Simulation summary

r2SCAN predicts that tetragonal AuPt2CaB (space group P4/nmm) has a ρ(300 K) of 24 micro-ohm cm.

r2SCAN gives tetragonal AuIr2HfMg2 (space group P4/mmm) a ρ(300 K) of 9 micro-ohm cm.

r2SCAN predicts that trigonal Sn2Sb (space group P-3m1) has a ρ(300 K) of 14 micro-ohm cm.

As measured, Al2Cu (I4/mcm) has a resistivity of 6.5 μΩ cm (295 K). r2SCAN gives fluorite-type Al2Cu a ρ(300 K) of 4 micro-ohm cm.